[DFT (PBEsol)] ordered Si0.5Ge0.25Sn0.25 (P-6m2, no. 187): energy of formation = 0.12 eV per atom
[DFT (PBE)] NiAs2 (Pa-3, no. 205), in the PtAs2 lattice: bulk modulus = 56 GPa
[WC] SrFeO2 (P4/mmm), spins alternating (100) planes: largest spin moment on one atom = 2.844 μB, energy relative to the ferromagnetic start = 99.19 meV per Fe atom [measured: SrFeO2 (P4/mmm): ordered moment 3.6 μB (for Fe, at 10 K, by neutron diffraction, on a powder)]
[DFT (PBE)] Ru3Rh2 (C2/m, no. 12), [001]–[010] shear strain: +6.75%: density of states within about 0.2 eV of the Fermi level = 1.026 states/eV per atom, energy relative to the unstrained cell = 27.64 meV/atom, shear stress = 9.445 GPa
[r²SCAN+D3(BJ)] ordered Sn0.2Si0.8C (P3m1, no. 156): mean electron mass = 0.34 electron masses
[DFT (PBEsol)] CdScGaC2 (P-4m2, no. 115), in the MgScGaC2 lattice: mean distance to the nearest neighbour = 2.268 Å, mean distance from the Cd site to its 4 nearest neighbours = 2.278 Å
[DFT (r2SCAN)] TlAlSSe (R3m, no. 160), biaxially strained by +1.5% in the (0001) plane: theoretical band gap = 0.22 eV
[DFT (r2SCAN)] KFeCl4 (P21/c), spins ferromagnetic: volume = 29.1 Å³ per atom [measured: KFeCl4 (P21): volume 29.37 Å³/atom (293 K, diffraction)]
[DFT (PBE)] YAl3Ga2N6 (P3m1, no. 156): theoretical band gap = 0.62 eV
[MS2] InAlO3 (R32, no. 155), +2.25% strain along the [1-100] axis, no transverse cell relaxation: theoretical band gap = 2.57 eV
[rigid-ion Morse (force field)] Ba2ZrSnO6 (P4/mmm, no. 123): bulk modulus = 166 GPa
[DFT (PBEsol)] Ca2ZrPtO6 (C2/m, no. 12): energy of formation = -2.52 eV per atom
[DFT (r2SCAN)] Bi2RuAlO6 (Pmm2, no. 25): net moment = 0.11 μB per atom
[PBE+D3(BJ)] Bi4AsO4Br (C2/m): theoretical band gap = 0.00 eV
[DFT (LDA)] Ga8NAs4Sb3 (P3m1, no. 156): energy of formation = -0.12 eV per atom
[PET-OMAD-S (machine-learned potential)] Sn2Si3CGe4 (R3m, no. 160), under an applied pressure of 4 GPa: volume = 20.4 Å³ per atom
[DFT (PBEsol)] YZrCo4 (F-43m), at 15 GPa: lattice constant a = 6.738 Å, density = 9.030 g/cm³, mean distance to the nearest neighbour = 2.517 Å, mean distance from the Co site to its 6 nearest neighbours = 2.382 Å
[DFT (PBE)] ordered In0.5Al0.5P (P-4m2, no. 115), (001)-plane biaxial strain: +1%, cell clamped out of plane: energy relative to the unstrained cell = 2.263 meV/atom, mean in-plane stress, positive in tension = 1.537 GPa
[GLLB-SC] cubic SrTiO3, biaxially strained by -4.5% in the (111) plane: hole mass (harmonic mean over directions) = 1.543 m_e
[DFT (PBE)] In3Se2S, two-dimensional (2D) nanosheet: mean electron mass = 0.20 electron masses
[HSE06@PBE] GeTe (Cmcm, no. 63): theoretical band gap = 0.56 eV [measured: GeTe (R3m): optical gap 0.8 eV (crystalline, approximate absorption edge, probably Burstein-shifted above the true gap)]
[DFT (PBEsol)] Ag6ZnSn (Pmm2, no. 25), biaxially strained by +1.2% in the (100) plane: lattice constant a = 4.619 Å, lattice constant b = 5.898 Å, lattice constant c = 5.072 Å, density = 9.992 g/cm³, mean distance to the nearest neighbour = 2.852 Å, shortest distance from Ag to its first shell of neighbours = 2.828 Å
[DFT (PBE)] SnC (P63mc, no. 186): lowest optical phonon at the zone centre (negative if imaginary) = 56.26 cm⁻¹
[DFT (PBE)] RuNbO4 (Cmmm, no. 65), biaxially strained by +2.4% in the (100) plane: longest distance from O to its first shell of neighbours = 2.121 Å, strain normal to the (100) plane = -1.841 %
[DFT (PBEsol)] SnSbCl (P3m1, no. 156): lattice constant a = 4.302 Å, lattice constant c = 5.531 Å, density = 5.169 g/cm³, mean distance to the nearest neighbour = 2.909 Å
[GFN1-xTB (tight binding)] ordered Ga0.2Al0.8As (Cm, no. 8), -3% strain along the [001] axis, no transverse cell relaxation: energy relative to the unstrained cell = 7.475 meV/atom, uniaxial stress, positive in tension = -3.667 GPa
[PBE+D3(BJ)] CaMg3H8 (Immm, no. 71): mean electron mass = 0.67 electron masses
[DFT (PBE)] Rb2MoO4 (Fd-3m, no. 227): bulk modulus = 37 GPa
[DFT (PBEsol)] HfCoSi2 (Pmmm, no. 47), in the HfTiSi2 lattice: density of states within about 0.2 eV of the Fermi level = 0.701 states/eV per atom, mean Fermi velocity = 3.744 10⁵ m/s, largest spin moment on one atom = 0.000 μB
[PBE+D3(BJ)] Sn3S4Se2 (P-3m1, no. 164): volume = 23.4 Å³ per atom
[hybrid DFT (HSE06)] Cd4SeSTe2 (Pm, no. 6), biaxially strained by +1.2% in the (001) plane: theoretical band gap = 0.60 eV
[DFT (LDA)] MnCoPtNi (Pmmm, no. 47), (001)-plane biaxial strain: +3%, cell clamped out of plane: density of states within about 0.2 eV of the Fermi level = 1.357 states/eV per atom, mean Fermi velocity = 2.378 10⁵ m/s, spin polarisation near the Fermi level = 20.41 %, largest spin moment on one atom = 2.824 μB